At the DFT (r2SCAN) level, K<sub>4</sub>CdP<sub>2</sub> [R-3m, No. 166] ([11-20] axis strained uniaxially by +1.6%) shows a m<sub>e</sub>* of 0.29 m₀. According to PBE+D3, Ca<sub>5</sub>OSe<sub>4</sub> [I4/mmm, No. 139] has a reciprocal of the direction-averaged inverse hole effective mass of 0.444 m₀. According to DFT (LDA), wurtzite ZnS [P63mc] has a reciprocal of the direction-averaged inverse hole effective mass of 0.431 m₀. Experimentally, ZnS (P63mc) has a hole mass of 0.49 m_e (in the basal plane, top). According to HSE06@PBE, beta-tin monosulfide has a computed smallest direct gap of 1.011 eV. When SnS (Pnma) is measured, the smallest direct gap is 1.23 eV (20 K, photoreflectance). According to DFT (LDA), Ga<sub>3</sub>PAs<sub>2</sub> [Imm2, No. 44] has a computed smallest direct gap of 0.829 eV. According to PET-MAD-S 1.6 (machine-learned potential), WMoO<sub>6</sub> [P2<sub>1</sub>, No. 4] (under biaxial strain of -2% in the (001) plane) has a mean atomic volume of 13.8 Å³ per atom. At the PBE+D3 level, rock-salt lanthanum phosphide shows a mean atomic volume of 27.1 Å³ per atom. Experiment gives it a volume of 27.34 Å³/atom (diffraction). According to DFT (LDA), CoNi<sub>3</sub>Al<sub>4</sub> [Im-3m, No. 229] (under biaxial strain of +1% in the (001) plane) has a total magnetic moment per atom of 0.09 μB per atom. According to DFT (LDA), SrGe<sub>2</sub>O<sub>5</sub> [P-1, No. 2] has a m<sub>e</sub>* of 0.32 m₀. At the DFT (LDA) level, In<sub>3</sub>GaN<sub>4</sub> [P6<sub>3</sub>mc, No. 186] (remark: doubtful: the gap is so narrow that the bands may be inverted) shows a m<sub>e</sub>* of 0.03 m₀. At the DFT-PBE level, wurtzite cadmium selenide [P6<sub>3</sub>mc, No. 186] shows a lowest optical phonon frequency at Γ (imaginary shown as negative) of 35.37 cm-1. At the DFT-PBE level, ScGe<sub>2</sub>SbTe<sub>5</sub> [P3m1, No. 156] shows a computed band gap of 0.41 eV. According to DFT (r2SCAN), Ba2TiSnO6 [P4/mmm] (+2.4% uniaxial strain along [001]) has a computed smallest direct gap of 2.454 eV. According to PBE+D3(BJ), K6Cl5I [Cmmm] has a reciprocal of the direction-averaged inverse hole effective mass of 1.496 m₀. At the HSE06@PBE level, aluminum antimonide [F-43m, No. 216] (under biaxial strain of +1% in the (001) plane) shows a computed band gap of 1.61 eV. In the lab, unstrained AlSb (F-43m) shows a band gap of 1.6 eV. According to PET-OMat-S (machine-learned potential), NiSn<sub>4</sub> [Ccce, No. 68] has an enthalpy of formation of -0.11 eV per atom. According to GLLB-SC, a sheet of indium monotelluride (ε<sub>biax</sub> = +0.5% in plane) has a m<sub>e</sub>* of 0.16 m₀. At the WC level, a sheet of CoBr2 (+2.4% uniaxial strain along a shortest lattice vector) shows a total magnetic moment per atom of 0.98 μB per atom. According to DFT-PBEsol, wurtzite BeSe [P63mc] (-3% biaxial strain in the (0001) plane) has a static ε<sub>r</sub> of 7.5. At the MACE-MPA-0 (machine-learned potential) level, TaWS4 [P-6m2] (remark: doubtful: it includes the strain energy of another functional's geometry) shows an enthalpy of formation of -0.90 eV per atom. At the DFT-PBEsol level, W<sub>4</sub>Mo<sub>3</sub> [Fmm2, No. 42] ([010] axis strained uniaxially by -2%) shows a mean atomic volume of 15.5 Å³ per atom. According to PET-OMat-S (machine-learned potential), W2MoSi6 [C222] (+2% biaxial strain in the (001) plane) has a mean atomic volume of 13.9 Å³ per atom. According to PET-OMat-S (machine-learned potential), gadolinium stannate [Fd-3m, No. 227] (under biaxial strain of -4.5% in the (001) plane) has a strain-induced change in total energy of 58.34 meV atom⁻¹ and a mean in-plane normal stress in the tension-positive convention of -16.24 GPa. At the PET-OMat-S (machine-learned potential) level, YGa2Al3N6 [P3m1] (remark: doubtful: the cell is unstable against strain in DFT) shows a C44 of 6.24 GPa and a VRH Poisson's ratio of 0.386.